r2SCAN gives Y2O2(O2) (No. 12) a density ρ of 5.20 g/cm³, an energy relative to the most stable decomposition products of 1 meV per atom and an atomization energy per atom of 6.50 eV/atom.

r2SCAN+rVV10 predicts that CsTlAg2I4 (P4/mcc) has a density ρ of 6.18 g/cm³, an energy relative to the most stable decomposition products of 8 meV per atom and an atomization energy per atom of 2.68 eV/atom.

r2SCAN gives the (101) Ba2WO5 surface (No. 36) (remark: perhaps lowered by a distortion) a surface energy per unit area of 0.6 J m-2.

DD-RSH-CAM predicts that B2S3 (Imm2) has an offset of the lowest direct gap above the band gap calculated with DD-RSH-CAM of 0.00 eV.

r2SCAN gives Li2PdAg (No. 225) a calculated electronic band gap of 0.0 eV.

r2SCAN+U predicts that NiPdRh2O6 (No. 146) has a cell volume per atom of 10 Å³/atom.

AMSET without the carriers' screening of phonons (r2SCAN's bands fitted to HSE06's, with spin-orbit coupling) gives CdP2 (Pna21) a fraction of electron scattering due to polar phonons in the pure crystal at 900 K of 93 %, an AMSET peak σS² along the most favourable axis divided by σS² along the least favourable axis at equal n-type doping and 900 K of 4.1, a peak n-type thermoelectric power factor S²σ at 900 K along the most favorable axis, from AMSET of 39.9 μW/(cm K²), an electron conductivity σ_n at 900 K (10¹⁹ electrons/cm³, AMSET) of 21 S/cm and an AMSET carrier mobility at an n-type doping level of 10¹⁹ cm⁻³ and T = 900 K of 13 cm² V⁻¹ s⁻¹.

r2SCAN gives magnesium iron hydride (No. 225) a formation energy per atom of -0.3 eV/atom. As measured, Mg2FeH6 (Fm-3m) has a formation enthalpy of -232.2 kJ/mol.

r2SCAN predicts that the (001) surface of Ba4LaO4 (I4/m) has a WF of 2.6 eV.

r2SCAN+D4 gives TaW2B3 (Cmcm) a formation energy per atom of -0.6 eV/atom.

r2SCAN, for the best-conducting or the mean polarisation gives SrNd3Te4 (No. 166) a ħω_p of the lowest plasmon (most conductive polarisation or polarisation average) of 1.91 eV.

r2SCAN gives HfTi3Ir4GeSb3 (No. 160) a 300 K resistivity of 8-nm-wide square nanowires calculated with the r²SCAN functional of 185.7 μΩ-cm.

r2SCAN+rVV10, harmonic gives GaAl2Sb3 (Cc) a lowest r2SCAN vibrational frequency among modes that double the unit cell (negative for an imaginary mode) of 42 cm-1, a r2SCAN wavenumber of the highest optical mode at Γ excluding the non-analytical term of 324 cm-1, a lowest zone-centre optical mode frequency calculated with r2SCAN (negative if imaginary) of 48 cm-1, a first moment of the normalized r2SCAN phonon density of states of 182 cm-1, a vibrational zero-point energy at the r²SCAN level of 33.9 meV per atom and an ω_upper/ω_lower of the lowest phonon gap (r2SCAN, 1 if none) of 1.27.

r2SCAN+DMFT at 600 K with a fixed double counting gives V2Co3Sn2 (No. 139) a resistivity change with the assumed scattering rate scaled by 0.1 of 52 %.

r2SCAN+U gives K5Ni2O4F (No. 130) a shear modulus μ of 15 GPa and a Young modulus of 37 GPa.

r2SCAN predicts that ReRuOsB6 (No. 164) has a density ρ of 11.15 g/cm³, an energy relative to the most stable decomposition products of 6 meV per atom, an atomization energy per atom of 6.92 eV/atom and a N(E_F) of 0.21 per eV per atom.

HSE06 predicts that BaAg2GeS4 (No. 121) has a calculated electronic band gap of 1.7 eV. As measured, it has a band gap of 2.02 eV (powder, UV-Vis-NIR diffuse reflectance).

G0W0 from r2SCAN predicts that LiHf3N4 (No. 221) has a G0W0 quasiparticle lifetime of electrons 2 eV above the Fermi level of 7.3 fs, an electron inelastic mean free path λ at 2 eV in the G0W0 approximation of 7.9 nm, an electron inelastic mean free path λ at 5 eV in the G0W0 approximation of 1.4 nm, a G0W0 hole lifetime at 2 eV of 15.7 fs and a hole IMFP at 2 eV (G0W0) of 5.5 nm.

HSE06+D3 predicts that ZrTi3O8 (No. 122) has a calculated minimum direct energy gap of 3.94 eV, a density ρ of 4.26 g/cm³ and an energy relative to the most stable decomposition products of 43 meV per atom.

r2SCAN+rVV10 gives InSb2Se4Cl (No. 12) a lowest zone-centre optical mode frequency of 36 cm-1, a maximum zone-center phonon frequency with LO-TO splitting of 211 cm-1 and a mean polar phonon frequency of 61 cm-1.

HSE06 gives Zn2AsBr (I-42d) a calculated electronic band gap of 2.2 eV.

r2SCAN, for the best-conducting or the mean polarisation gives Zr9S (Fddd) (wavelength: 633, thickness: 10) (remark: above a zero of ε1 at 0.37 eV that is too damped to count) a ħω_p of the lowest plasmon (most conductive polarisation or polarisation average) of 17.38 eV.

r2SCAN predicts that Pt3Tl2Se2 (No. 166) has a net magnetization of 0.0 μ_B/atom.

r2SCAN gives TiAgIn (No. 216) a cell volume per atom of 21 Å³/atom.

r2SCAN predicts that the (10-14) Nb2CH surface (No. 166) has a surface energy per unit area of 2.2 J m-2.

Boltzmann equation in r2SCAN, with Li's mass set to 23 predicts that lithium vanadium disulfide (No. 194) (temperature: 300, mass of: Li, mass: 23.0) has a r²SCAN BTE mode-averaged phonon linewidth normalized by frequency at 300 K with mass substitution on one element of 1.73 %, a wave-like tunneling fraction of the lattice thermal conductivity at 300 K from the Boltzmann transport equation in r2SCAN with the mass of one element altered of 2.06 %, a 4-phonon to total scattering rate ratio τ_4ph⁻¹/τ_tot⁻¹ for heat-carrying modes with one element's mass rescaled (phonon BTE, r2SCAN, 300 K) of 14.5 % and a mean free path Λ_50 at which the normalized cumulative κ_lat reaches 0.5 (r²SCAN BTE, one element's mass modified, T = 300 K) of 19.1 nm.

HSE06 gives AgCu2PSe4 (No. 82) a calculated minimum direct energy gap of 0.94 eV.

r2SCAN gives HfMoTe2S2 (No. 156) a net magnetization of 0.0 μ_B/atom.

r2SCAN gives Y3Ni2B6 (No. 71) a net magnetization of 0.0 μ_B/atom.

r2SCAN gives fergusonite terbium niobate a shear modulus μ of 63 GPa and a Young modulus of 167 GPa.

at 0 K, r2SCAN gives KTP-type potassium germanyl phosphate a maximum clamped Pockels coefficient r^S of 0.30 pm/V, a maximum clamped n³r/ε (ε along the applied field) of 0.16 pm/V and a clamped Pockels figure of merit n³r maximised over direction of 1.4 pm/V.

PBEsol predicts that Po2Te3 (P3121) has a formation energy per atom of 0.0 eV/atom.